{"formula": "hcp Sc", "sg": "P6₃/mmc", "case": "(101̄0) face, terminated by Sc over Sc", "xc": "r2SCAN", "work function [eV]": 3.50, "observed": "Sc (P63/mmc): work function = 3.5 eV"}
{"formula": "LaIrSi", "sg": "P2₁3", "case": "(111) face, terminated by Ir over 3 Si", "xc": "r2SCAN", "work function [eV]": 4.10}